Computed values

We ran r2SCAN meta-GGA on orthorhombic MnTe in Cmcm, #63 (biaxial ε∥ = +4.5%, (001) plane) (remark: doubtful: it relaxed to a cell whose proportions differ from the given one's by over 8%) and found that its atomic volume is 26.0 Å3/atom. Experimentally, unstrained MnTe (P63/mmc) has a volume of 25.08 Å³/atom (diffraction).
We ran r2SCAN meta-GGA on rhombohedral TaLaP2Cl2 in R-3m, #166 (4 GPa) and found that its atomic volume is 22.0 Å3/atom.
We ran DFT-LDA on cubic TiO2 in Fd-3m, #227 and found that its atomic volume is 23.6 Å3/atom. In experiments on TiO2 (P42/mnm), the volume is 10.41 Å³/atom (diffraction).
When beta-PtTi is calculated with DFT (PBE), the atomic volume is 16.1 Å3/atom. Experiment gives PtTi (Pm-3m) a volume of 16.26 Å³/atom (diffraction).
When trigonal Al2LaGe2 in P-3m1, #164 (biaxial ε∥ = +0.75%, (0001) plane) is calculated with PET-MAD-S 1.6 (machine-learned potential), the atomic volume is 22.6 Å3/atom. Measurements on unstrained Al2LaGe2 (P-3m1) find a volume of 22.43 Å³/atom (diffraction).
We ran PET-OMAD-S (machine-learned potential) on tetragonal Bi2SnTe4 in I-4m2, #119 and found that its atomic volume is 33.9 Å3/atom.
We ran Vashishta (force field) on 19H-SiC (biaxial ε∥ = +2.4%, (0001) plane) and found that its atomic volume is 10.6 Å3/atom. Measurements on unstrained SiC (P3m1) find a volume of 10.34 Å³/atom (diffraction).
We ran r²SCAN+SOC on MoRu in P-6m2 (-1.2% biaxial strain in the (0001) plane) and found that its atomic volume is 14.3 Å3/atom.
We ran PET-OMat-S+D3(BJ) (machine-learned potential) on orthorhombic Ca6As2Cl3Br3 in Pmmm, #47 (biaxial ε∥ = -1.5%, (001) plane) and found that its atomic volume is 27.1 Å3/atom.
When rock-salt PbTe ([001] axis strained uniaxially by +2%) is calculated with DFT (PBE), the atomic volume is 36.1 Å3/atom. Experiment gives unstrained PbTe (Fm-3m) a volume of 33.60 Å³/atom (diffraction).
We ran PBE+D3(BJ) on trigonal VMo2WS8 in P3m1, #156 (biaxial ε∥ = +3%, (0001) plane) and found that its atomic volume is 18.0 Å3/atom.
When Ag3Pd3Sb2 in I-4m2 is calculated with DFT (PBEsol), the atomic volume is 17.1 Å3/atom.
We ran PET-MAD-S 1.6 (machine-learned potential) on Cs2LiInBr6 in P4/mmm (P4/mmm order with 67% unlike pairs) and found that its atomic volume is 33.1 Å3/atom.
When LuCrO3 in Pnma (+2% biaxial strain in the (001) plane) is calculated with PET-OMat-S (machine-learned potential) (remark: not the ground state), the atomic volume is 11.2 Å3/atom.
When cubic Ni3Ge5As6 in I-43m, #217 is calculated with DFT (PBE), the atomic volume is 18.9 Å3/atom.
We ran DFT (PBEsol) on FePtNi6 in Cmcm (-0.75% biaxial strain in the (010) plane) and found that its atomic volume is 11.1 Å3/atom.
When trigonal Al2Ga3ScN6 in P3m1, #156 is calculated with DFT (PBE), the atomic volume is 11.9 Å3/atom.
We ran r²SCAN+D3(BJ) on wurtzite AlN in P63mc, #186 and found that its atomic volume is 10.3 Å3/atom. When it is measured, the volume is 10.43 Å³/atom (diffraction).
When NaCu7O4 in C2/m is calculated with DFT (PBE), the atomic volume is 14.2 Å3/atom.
We ran SevenNet-0 (machine-learned potential) on tetragonal Os2ThSi2 in I4/mmm, #139 ([001] axis strained uniaxially by +3%) and found that its atomic volume is 17.8 Å3/atom.
We ran WC on trigonal Cd2SSe in P3m1, #156 and found that its atomic volume is 26.6 Å3/atom.
We ran PET-OMat-S (machine-learned potential) on Ni8GeSi7 in Pm (+1.2% uniaxial strain along [001]) and found that its atomic volume is 12.3 Å3/atom.
We ran DFT (PBEsol) on Sn2OF5 in C2/m and found that its atomic volume is 14.0 Å3/atom. Experiment gives it a volume of 14.19 Å³/atom (293 K, diffraction).
We ran PET-OMAD-S (machine-learned potential) on cubic NbTaRb2O6 in Fm-3m, #225 (2.5 GPa) and found that its atomic volume is 12.9 Å3/atom.